Calculated properties

We ran r2SCAN on BeHgGe2As4 (space group I-42m, no. 121) and found that its energy of formation is -0.08 eV per atom. When CaRuIn (space group Pnma, no. 62) is calculated with r2SCAN, the energy of formation is -0.10 eV per atom. When Ag4Co (space group Ibam) is calculated with HSE06 (remark: doubtful: it includes the strain energy of another functional's geometry), the energy of formation is 0.19 eV per atom. When ZrMn3Pd12 (space group P4/mmm) is calculated with r2SCAN, the energy of formation is -0.50 eV per atom. We ran r2SCAN on Ta5NbC3 (space group P31m) and found that its energy of formation is -0.71 eV per atom. We ran SevenNet-0+D3(BJ) (machine-learned potential) on Ba2Ag2ZnO2Te2 (space group I4/mmm, no. 139) and found that its energy of formation is -1.36 eV per atom. When Sc2RhCu (space group Fm-3m, no. 225) is calculated with RPA@r2SCAN, the energy of formation is -0.62 eV per atom. We ran MS-PBEl on ZrV2SiC4 (space group P3m1, no. 156) and found that its energy of formation is 0.03 eV per atom. We ran PBEsol on CaNb2O6 (space group Pbcn) and found that its energy of formation is -2.98 eV per atom. As measured, it has a formation enthalpy of -2664 kJ/mol, or -3.068 eV/atom (powder, 298.15 K). We ran r2SCAN+rVV10 on NbW2Se4Te2 (space group P3m1, no. 156) and found that its energy of formation is -0.51 eV per atom. We ran rVV10 on HfWS2Se2 (space group P-3m1, no. 164) and found that its energy of formation is -0.93 eV per atom. When Mo3MnSn2C2 (space group P3m1, no. 156) is calculated with BEEF-vdW (remark: doubtful: it includes the strain energy of another functional's geometry), the energy of formation is 0.03 eV per atom. We ran HSE06 on ZnGa5 (space group Cmmm, no. 65) (remark: doubtful: it includes the strain energy of another functional's geometry) and found that its energy of formation is 0.07 eV per atom. When Mg5La (space group P4/mmm, no. 123) is calculated with optPBE-vdW, the energy of formation is -0.04 eV per atom. We ran WC on Ba2MnN3 (space group P-1, no. 2) (remark: doubtful: it includes the strain energy of another functional's geometry) and found that its energy of formation is -1.12 eV per atom. We ran LDA on WInOI4 (space group C2/m, no. 12) and found that its energy of formation is -1.21 eV per atom.